First-principles data

Q: What does HSE12s give for the (1 0 1) surface of VTi4Ge3 (space group I4/mcm) (4.4 Å film)?
A: The calculated energy gap is 0.0 eV.

Task: estimate the PBEsol+DMFT result for the (0001) surface of Sn4Co3 (space group R-3m) (8.8 Å film).
Answer: calculated energy gap 0.0 eV

Task: estimate the HISS result for the (1 0 0) surface of Ga5Mn2 (space group P4/mbm) (13.0 Å film).
Answer: calculated energy gap 0.0 eV

Q: What does HSE give for a slab model of the (10-10) surface of SnAgLu (about 8 Å thick, with Li for the outermost Ag)?
A: The calculated energy gap is 0.0 eV.

Q: What does HSEsol give for the (0 1 0) surface of ordered InP0.2As0.6Sb0.2 (space group Imm2) (8.7 Å film)?
A: The calculated energy gap is 1.2 eV.

Q: What does r2SCAN+D3(BJ)-ATM give for a 2D form of ordered MoS1.5Se0.5 (space group Pmc21) (3 layers)?
A: The calculated energy gap is 0.7 eV.
As measured, MoS1.5Se0.5 (alloy, P63/mmc) has an optical gap of 1.79 eV (1 layer, photoluminescence).

Q: What does HSE give for the (1 0 0) surface of Al4Ag2Ni (space group I4mm) (4.3 Å film)?
A: The calculated energy gap is 0.0 eV.

Task: estimate the HSE result for ordered Cd0.25Hg0.5Zn0.25Te (space group Cm).
Answer: calculated energy gap 0.6 eV